DFT results

With DFT-PBEsol, we obtain for B1 calcium polonide a bulk modulus B<sub>0</sub> of 36 GPa.

With r2SCAN+D4, we obtain for CdSb2Br2 in R-3m a bulk modulus B<sub>0</sub> of 19 GPa.

With DFT-r2SCAN, we obtain for hexagonal V<sub>3</sub>Zn<sub>3</sub>Na<sub>4</sub>O<sub>12</sub>Cl in P6<sub>3</sub>, no. 173 a bulk modulus B<sub>0</sub> of 43 GPa.

With r2SCAN+rVV10, we obtain for tetragonal Pt<sub>2</sub>SeS in P4<sub>2</sub>/mcm, no. 132 a bulk modulus B<sub>0</sub> of 135 GPa.

With DFT-r2SCAN, we obtain for tetragonal SnPd<sub>4</sub>ScLuGe in P4/mmm, no. 123 a bulk modulus B<sub>0</sub> of 134 GPa.

With DFT-r2SCAN, we obtain for Fe4DyTe4 in Cmmm a bulk modulus B<sub>0</sub> of 58 GPa.

Calculations on Ta9IrSb2 in I4/mmm with r2SCAN+rVV10 yield a bulk modulus B<sub>0</sub> of 207 GPa.

With DFT-r2SCAN, we obtain for monoclinic Pt<sub>4</sub>TiZr<sub>2</sub>Hf in Pm, no. 6 a bulk modulus B<sub>0</sub> of 182 GPa.

With DFT-r2SCAN, we obtain for hexagonal titanium dinitride in P-6m2, no. 187 a bulk modulus B<sub>0</sub> of 247 GPa.

With DFT-r2SCAN, we obtain for orthorhombic Al<sub>3</sub>Fe<sub>6</sub>MnV<sub>2</sub> in Immm, no. 71 a bulk modulus B<sub>0</sub> of 225 GPa.

With r2SCAN+rVV10, we obtain for monoclinic Ge<sub>3</sub>P<sub>7</sub>Se<sub>3</sub> in P2<sub>1</sub>, no. 4 a bulk modulus B<sub>0</sub> of 30 GPa.

Calculations on NbP4O12 in Pbcn with DFT-r2SCAN yield a bulk modulus B<sub>0</sub> of 5 GPa.

Calculations on Li2ThS3 in C2/m with DFT-r2SCAN yield a bulk modulus B<sub>0</sub> of 40 GPa.

Calculations on Ti3Mo4C7 in R3 with DFT-r2SCAN yield a bulk modulus B<sub>0</sub> of 304 GPa.

With DFT-r2SCAN, we obtain for trigonal MoAlO<sub>3</sub> in P-31m, no. 162 a bulk modulus B<sub>0</sub> of 142 GPa.

With DFT-r2SCAN, we obtain for tetragonal In<sub>2</sub>AgLa<sub>3</sub>Te<sub>8</sub> in I-42d, no. 122 a bulk modulus B<sub>0</sub> of 37 GPa.

Calculations on orthorhombic calcium metatantalate in Pbcn, no. 60 with DFT-r2SCAN yield a bulk modulus B<sub>0</sub> of 115 GPa.

Calculations on SrLa2Nb2WO12 in P21/c with DFT-r2SCAN yield a bulk modulus B<sub>0</sub> of 92 GPa.

With DFT-r2SCAN, we obtain for Sr3Lu4O9 in R32 a bulk modulus B<sub>0</sub> of 126 GPa.

Calculations on monoclinic cobalt monogermanide with DFT-PBEsol yield a bulk modulus B<sub>0</sub> of 172 GPa.

With DFT-r2SCAN, we obtain for monoclinic Sn<sub>2</sub>In<sub>8</sub>O<sub>15</sub> in C2/c, no. 15 a bulk modulus B<sub>0</sub> of 165 GPa.

Calculations on triclinic Al<sub>4</sub>Na<sub>2</sub>O<sub>7</sub> in P-1, no. 2 with DFT-r2SCAN yield a bulk modulus B<sub>0</sub> of 133 GPa.

Calculations on monoclinic strontium molybdate in P2<sub>1</sub>/c, no. 14 with r2SCAN+U yield a bulk modulus B<sub>0</sub> of 74 GPa. When SrMoO4 (scheelite, I41/a) is measured, the bulk modulus is 71 GPa (powder, 300 K, high-pressure x-ray diffraction).

Calculations on beta-V2N in P-31m with DFT-r2SCAN yield a bulk modulus B<sub>0</sub> of 287 GPa.